Simulation summary

DFT-PBEsol run on orthorhombic LiInSn2O6 (Pmm2, no. 25), (001) plane strained biaxially by -0.5% finished: a = 3.436 Å, b-axis lattice constant = 7.885 Å, c = 5.063 Å, volumetric mass density = 5.512 g/cc, average nearest-neighbor distance = 2.001 Å, minimum distance from O to its nearest neighbors = 1.924 Å
DFT-r2SCAN run on Ti4PtNi3Si4 (Pm), +2.4% biaxial strain in the (001) plane finished: a = 6.338 Å, b-axis lattice constant = 3.764 Å, c = 6.966 Å, volumetric mass density = 6.744 g/cc, average nearest-neighbor distance = 2.422 Å, minimum distance from Si to its nearest neighbors = 2.281 Å
DFT-PBEsol run on trigonal MgBe2As2 (P-3m1, no. 164) finished: a = 3.767 Å, c = 6.397 Å, volumetric mass density = 4.059 g/cc, average nearest-neighbor distance = 2.382 Å; vs measured: a = 3.781 Å (Guinier powder X-ray diffraction)
DFT-PBEsol run on HfZrO4 (Cmmm), +1% uniaxial strain along [100] finished: a = 6.896 Å, b-axis lattice constant = 6.846 Å, c = 3.209 Å, volumetric mass density = 7.315 g/cc, average nearest-neighbor distance = 2.087 Å, minimum distance from Hf to its nearest neighbors = 2.079 Å
PBE+U run on orthorhombic Li2CaV2O7 (Cmcm, no. 63) finished: a = 17.58 Å, b-axis lattice constant = 5.335 Å, c = 5.341 Å
DFT-r2SCAN run on orthorhombic Ta2NbN3 (Imm2, no. 44) finished: a = 5.828 Å, b-axis lattice constant = 9.033 Å, c = 5.215 Å, volumetric mass density = 12.02 g/cc, average nearest-neighbor distance = 2.080 Å, minimum distance from Ta to its nearest neighbors = 2.036 Å
DFT-PBEsol run on alumotantite (AlTaO4), ε_[010] = +1%, uniaxial finished: a = 4.459 Å, b-axis lattice constant = 11.41 Å, c = 4.756 Å, volumetric mass density = 7.464 g/cc, average nearest-neighbor distance = 1.892 Å, minimum distance from Ta to its nearest neighbors = 1.922 Å; vs measured: AlTaO4 (Pbcn): a = 4.473, b = 11.308, c = 4.775 Å (diffraction, on the paper's own axes); unstrained AlTaO4 (alumotantite, Pbcn): density 7.47 g/cm³
DFT-PBE run on Ba2ZrTiO6 (P4/mmm), -0.75% biaxial strain in the (001) plane finished: a = 5.773 Å, c = 4.170 Å, volumetric mass density = 6.090 g/cc, average nearest-neighbor distance = 2.191 Å, minimum distance from Ba to its nearest neighbors = 2.887 Å, longest Ba bond length in the first coordination shell = 2.919 Å
DFT-PBE run on orthorhombic MoPt2 (Immm, no. 71), (001) plane strained biaxially by -1.2% finished: a = 2.746 Å, b-axis lattice constant = 3.925 Å, c = 8.429 Å, volumetric mass density = 17.77 g/cc, average nearest-neighbor distance = 2.745 Å, minimum distance from Pt to its nearest neighbors = 2.744 Å; vs measured: MoPt2 (Immm): a = 2.765, b = 3.938, c = 8.296 Å (diffraction, on the paper's own axes)
DFT-PBEsol run on orthorhombic Fe9PtSn2 (Cmmm, no. 65), ε_[100] = +2.4%, uniaxial finished: a = 5.386 Å, b-axis lattice constant = 15.93 Å, c = 3.646 Å, volumetric mass density = 9.930 g/cc, average nearest-neighbor distance = 2.611 Å, minimum distance from Pt to its nearest neighbors = 2.594 Å
DFT-PBEsol run on tetragonal CoNiAl2 (P4/mmm, no. 123), at p = 6 GPa finished: a = 2.795 Å, c = 5.713 Å, volumetric mass density = 6.386 g/cc, average nearest-neighbor distance = 2.432 Å
DFT-PBE run on tetragonal YPbPS (P4/mmm, no. 123), (001) plane strained biaxially by +1.2% finished: a = 4.155 Å, c = 5.817 Å, volumetric mass density = 5.939 g/cc, average nearest-neighbor distance = 2.908 Å, minimum distance from S to its nearest neighbors = 2.908 Å, longest S bond length in the first coordination shell = 2.938 Å
DFT-PBE run on monoclinic ScInGa2O6 (Cm, no. 8), (001) plane strained biaxially by -1% finished: a = 12.77 Å, b-axis lattice constant = 3.205 Å, c = 6.169 Å, volumetric mass density = 5.330 g/cc, average nearest-neighbor distance = 1.951 Å, minimum distance from O to its nearest neighbors = 1.902 Å
DFT-PBEsol run on Hf2Sn2S7Se (Cm) finished: a = 12.71 Å, b-axis lattice constant = 7.250 Å, c = 7.288 Å, volumetric mass density = 5.378 g/cc, average nearest-neighbor distance = 2.537 Å, angle between the a and c axes of the conventional cell = 124.4 deg
DFT-PBE run on monoclinic LiYO2, (001) plane strained biaxially by -2.4% finished: a = 6.098 Å, b-axis lattice constant = 5.984 Å, c = 6.395 Å, volumetric mass density = 4.136 g/cc, average nearest-neighbor distance = 1.976 Å, minimum distance from Li to its nearest neighbors = 1.883 Å; vs measured: LiYO2 (P21/c): a = 6.116, b = 6.189, c = 6.197 Å (structure determination, on the paper's own axes); unstrained LiYO2 (phase not stated): density 4.12 g/cm³
DFT-PBEsol run on antifluorite K2PtCl6 finished: a = 9.712 Å, volumetric mass density = 3.524 g/cc, average nearest-neighbor distance = 2.564 Å; vs measured: a = 9.686 Å (120 K, diffraction), density 3.499 g/cm³
DFT-PBEsol run on Ti3Co3Ge2Si (P-62m), -4.5% biaxial strain in the (0001) plane finished: a = 5.804 Å, c = 3.825 Å, volumetric mass density = 7.346 g/cc, average nearest-neighbor distance = 2.380 Å, minimum distance from Ti to its nearest neighbors = 2.564 Å, longest Ti bond length in the first coordination shell = 2.957 Å
DFT-PBE run on CsLiH4SO5 (Cm) finished: a = 12.14 Å, b-axis lattice constant = 5.749 Å, c = 4.792 Å, volumetric mass density = 2.670 g/cc, average nearest-neighbor distance = 1.438 Å, angle between the a and c axes of the conventional cell = 107.9 deg; vs measured: a = 11.927, b = 5.67, c = 4.828 Å (diffraction structure determination, on the paper's own axes)
DFT-PBE run on scheelite-type NaO4I (I41/a, no. 88), (001) plane strained biaxially by +1.5% finished: a = 5.514 Å, c = 12.04 Å, volumetric mass density = 3.879 g/cc, average nearest-neighbor distance = 1.940 Å, minimum distance from Na to its nearest neighbors = 2.630 Å, longest Na bond length in the first coordination shell = 2.642 Å; vs measured: unstrained NaO4I (I41/a): density 4.17 g/cm³; unstrained NaO4I (scheelite type, I41/a): a = 5.32, c = 11.93 Å
PBE+D3(BJ) run on trigonal TaSn2Se6 (P-3m1, no. 164), (0001) plane strained biaxially by +1% finished: a = 3.746 Å, c = 18.07 Å, volumetric mass density = 6.744 g/cc, average nearest-neighbor distance = 2.688 Å, minimum distance from Se to its nearest neighbors = 2.653 Å, longest Se bond length in the first coordination shell = 2.707 Å
DFT-PBEsol run on monoclinic Ti3VSi4 (Pm, no. 6) finished: a = 4.917 Å, b-axis lattice constant = 3.614 Å, c = 6.340 Å, volumetric mass density = 4.524 g/cc, average nearest-neighbor distance = 2.449 Å, angle between the a and c axes of the conventional cell = 90.68 deg
DFT-PBE run on rhombohedral Ti4WC5 (R-3m, no. 166), (0001) plane strained biaxially by -0.8% finished: a = 3.040 Å, c = 37.90 Å, volumetric mass density = 7.148 g/cc, average nearest-neighbor distance = 2.156 Å, minimum distance from W to its nearest neighbors = 2.168 Å, longest W bond length in the first coordination shell = 2.168 Å
PBE+D3(BJ) run on monoclinic VSn3S6Se2 (P2/m, no. 10), (001) plane strained biaxially by -1.6% finished: a = 6.291 Å, b-axis lattice constant = 3.524 Å, c = 11.74 Å, volumetric mass density = 4.834 g/cc, average nearest-neighbor distance = 2.509 Å, minimum distance from V to its nearest neighbors = 2.411 Å
DFT-PBEsol run on tetragonal BaLaCo2O6 (P4/mmm, no. 123) finished: a = 3.850 Å, c = 7.566 Å, volumetric mass density = 7.257 g/cc, average nearest-neighbor distance = 2.059 Å, minimum distance from Ba to its nearest neighbors = 2.722 Å, longest Ba bond length in the first coordination shell = 2.800 Å; vs measured: a = 3.9, c = 7.716 Å (X-ray powder diffraction)